First-principles data

NaCrO2 (C2/m) (on the lattice of CuCrO2) was studied in PBEsol, where its average distance from each atom to its closest neighbor equals 1.921 Å and its mean Na-site bond distance (CN = 2) equals 1.926 Å.

C$_{3}$Si$_{7}$ (R3m, No. 160) ((0001) plane strained biaxially by +0.75%) was studied in BLYP, where its mean density of states in a window of roughly ±0.2 eV centred on E$_{F}$ equals 0.135 states/eV per atom and its average in-plane stress (tensile positive) equals 1.283 GPa.

HgMgSeTe (R3m, No. 160) was studied in PBEsol, where its c$_{33}$ equals 60.93 GPa, its c$_{44}$ equals 11.19 GPa, its Voigt-Reuss-Hill Poisson ratio ν$_{VRH}$ equals 0.354, its longitudinal acoustic velocity (polycrystalline average) equals 3.201 km s⁻¹, its polycrystalline transverse sound velocity equals 1.521 km s⁻¹ and its θ$_{D}$^el equals 163.1 K.

Fe7Pd (Im-3m) was studied in PBE, where its magnetic moment equals 2.1 μ_B/atom.

Within PBEsol, BScSe$_{3}$ (I$\bar{4}$m2, No. 119) is found to have a mean density of states in a window of roughly ±0.2 eV centred on E$_{F}$ of 0.249 states/eV per atom.

S$_{2}$Se$_{2}$SnTi (P3m1, No. 156) was studied in LAK (remark: doubtful: it includes the strain energy of another functional's geometry), where its ΔH$_{f}$ equals -0.8 eV atom⁻¹.

Within r2SCAN+rVV10, 2H-Se$_{2}$W ((0001) plane strained biaxially by +3%) is found to have a V/N of 22 Å³ per atom. Experiment gives unstrained Se2W (P63/mmc) a volume of 20.15 Å³/atom (diffraction).

IrO$_{4}$Ti (Cmmm, No. 65) (+1% strain applied along the [001] axis) was studied in PBEsol, where its length of lattice vector a equals 6.393 Å, its lattice parameter b equals 6.422 Å, its cell parameter along the c axis equals 3.091 Å, its mass density equals 7.959 g/cm³, its average distance from each atom to its closest neighbor equals 1.970 Å and its minimum distance from Ir to its nearest neighbors equals 1.968 Å.